DFT (PBE) gives MgAl (R-3m) (on the lattice of InAl) (remark: doubtful: the k-mesh, or the interpolation on it, may be too coarse) an electronic DOS in a window of about ±0.2 eV centered on the Fermi energy of 0.433 states/eV per atom and an average band velocity magnitude at E_F of 11.65 10⁵ m/s.

PBE+U predicts that Eu5Sn2P6 (Pbam, orthorhombic) has a total magnetic moment per atom of 2.69 μB/atom.

DFT-LDA gives ordered W0.2Mo0.8 (I4/m, tetragonal) ((100)-plane biaxial strain: +1%) a lattice constant c of 3.143 angstrom, a density of 12.33 g cm⁻³, a nearest-neighbor distance averaged over all atoms of 2.692 angstrom, a d_min(Mo–first shell) of 2.690 angstrom, a first-shell Mo bond distance (max.) of 2.724 angstrom and a perpendicular strain ε_⊥ along the (100) normal of -0.837 %.

MACE-MPA-0 (machine-learned potential) predicts that Li2Zn2GaSb (R3m, rhombohedral) (remark: without LO-TO splitting) has a maximum zone-center phonon frequency (no LO-TO splitting) of 300 cm-1.

Experimentally, SnO2 (P42/mnm) at ambient pressure has a band gap of 3.6 eV (300 K, optical). GW (G0W0@PBE) predicts that rutile tin dioxide (at p = 12 GPa) has a theoretical bandgap energy of 3.19 eV.

DFT (PBEsol) gives Cd3SbAs (Cmme, orthorhombic) a formation energy from the elements of 0.13 eV per atom.

DFT (PBE) predicts that silicon-XII (remark: doubtful: it includes the strain energy of another functional's geometry) has a relative total energy (Ia-3 phase taken as zero) of 2.06 meV per atom.

SCAN predicts that an ultrathin sheet of molybdenum disulfide has an ionization potential (IP) of 6.17 eV.

LDA (VWN) predicts that ordered Sc0.75In0.25N (Pm-3m, cubic) ((001)-plane biaxial strain: -0.8%) has a theoretical bandgap energy of 0.34 eV.

Measurements on GeO2 (P42/mnm) at ambient pressure find a volume of 9.22 Å³/atom (diffraction). DFT (PBEsol) gives β-quartz germanium dioxide (at p = 6 GPa) an average volume per atom of 15.4 A^3/atom.

PET-OMat-S (machine-learned potential) predicts that YBi2 (Cmcm) has an average volume per atom of 30.0 A^3/atom.

DFT (PBEsol) predicts that CaZrIr6Si4 (P6/mmm) (remark: doubtful: it includes the strain energy of another functional's geometry) has a formation energy from the elements of -0.75 eV per atom.

HSE06@PBE gives an ultrathin sheet of Zn2PBr (+1.5% uniaxial strain along the shortest lattice vector) a theoretical smallest direct gap of 1.166 eV.

PET-OMat-S (machine-learned potential) predicts that ordered CdSe0.25Te0.75 (R3m, rhombohedral) ((10-10)-plane biaxial strain: +3%) has an average volume per atom of 35.8 A^3/atom.

SevenNet-l3i5 (machine-learned potential) gives Hf3ZrN4 (R-3m) (+2% biaxial strain in the (10-10) plane) an elastic strain energy of 11.89 meV per atom and a ⟨σ_∥⟩ (tension positive) of 7.950 GPa.

DFT-LDA gives Co4NiSi10 (Immm, orthorhombic) ((001)-plane biaxial strain: -1.6%) a theoretical bandgap energy of 0.00 eV.